r2SCAN predicts that MnAl2Ge in Cmcm (no spin) has a calculated bandgap energy of 0.00 eV.
HSE06+D3 gives carbon ditelluride in P42/mnm, No. 136 a calculated bandgap energy of 1.67 eV.
HSE06 predicts that KBaHgSb in P-43m, No. 215 has a calculated bandgap energy of 1.26 eV.
HSE06+D3(BJ) gives Hf3Ti2S5Se5 in Cm, No. 8 (-1% biaxial strain parallel to (010)) a calculated bandgap energy of 0.68 eV.
HSE06 gives lithium metaarsenite in P4/nmm, No. 129 a calculated bandgap energy of 1.89 eV.
PBEsol gives keatite (silicon dioxide) (ε = +1.5% along [001], all other strain components zero) a calculated bandgap energy of 5.59 eV. As measured, unstrained SiO2 (phase not stated) has a band gap of 9.0 eV (indirect).
r2SCAN gives Zr4LiC2Bi in P-6m2, No. 187 a calculated bandgap energy of 0.00 eV.
revPBE0 gives BaAgSeF in P4/nmm a calculated bandgap energy of 2.97 eV.
HSE06 gives Cd4HgZnS6 in P3m1, No. 156 a calculated bandgap energy of 1.75 eV.
HSE06@PBE gives KLaSn2O6 in I-42m, No. 121 (+1% biaxial strain parallel to (001)) a calculated bandgap energy of 3.18 eV.
HSE06@PBE predicts that W4S3Se5 in Pm (+1.6% biaxial strain in the (001) plane) has a calculated bandgap energy of 1.20 eV.
PBEsol predicts that Ba3SiCl2 in Immm, No. 71 has a calculated bandgap energy of 0.00 eV.
DD-r2SCANH gives lead zirconium oxide in Amm2, No. 38 (uniaxial strain ε = +1.5% along [001]) a calculated bandgap energy of 4.29 eV.
PBEsol0 gives La3CuSnSe7 in P63, No. 173 (+2% biaxial strain parallel to (0001)) a calculated bandgap energy of 2.95 eV.
PBEsol gives beta-Li3TaO4 in C2/c (-1% uniaxial strain along [100]) a calculated bandgap energy of 4.50 eV. Experiment gives unstrained Li3TaO4 (C2/c) a smallest direct gap of 4.85 eV (diffuse reflectance).
PBEsol predicts that Sn3ZnSe4 in R-3m, No. 166 has a calculated bandgap energy of 0.00 eV.